Calculated properties

1. NaSr₂IO₆ in P2₁/c, no. 14: HSE06 computed band gap 4.73 eV
2. RbI₂Br in Pnma, no. 62: DD-r2SCANH with spin-orbit coupling computed band gap 3.26 eV
3. Si₃AsP₂Cl₃ in P31m, no. 157: HSE06 computed band gap 2.98 eV
4. La2MnPdO6 in R-3: r2SCAN computed band gap 0.38 eV
5. Zr₃Sn in Cmcm, no. 63: r2SCAN computed band gap 0.00 eV; vs experiment: Zr3Sn (A15, Pm-3n): band gap = 0 eV (a metal, no gap)
6. ordered LiSb₀.₅As₀.₅ in P2₁/c, no. 14: HSE06 computed band gap 0.66 eV
7. Pd2PtTl in I4/mmm: r2SCAN computed band gap 0.00 eV
8. HfW2N in P4/nmm: r2SCAN computed band gap 0.00 eV
9. ordered In₀.₅Ga₀.₅Te in R3m, no. 160: HSE06 with spin-orbit coupling computed band gap 0.56 eV
10. NbMo₂ReTe₈ in Pmm2, no. 25: HSE06 computed band gap 1.04 eV
11. Ce(HPO₃)₂ in P-3m1, no. 164: HSE06 computed band gap 3.24 eV
12. NaBaBi in Pnma, no. 62: HSE06+D3 computed band gap 1.07 eV
13. Na6SnO5 in I4mm: HSE06 computed band gap 3.42 eV
14. Li₂GeTeO₆ in R3, no. 146: HSE06 computed band gap 5.41 eV; vs experiment: band gap = 4.65 eV (powder, diffuse reflectance)
15. TlReO4 in I41/a: r2SCAN+rVV10 computed band gap 3.08 eV
16. LaCl3 in Pm-3m: HSE06 computed band gap 4.04 eV; vs experiment: LaCl3 (P63/m): band gap = 7.0 eV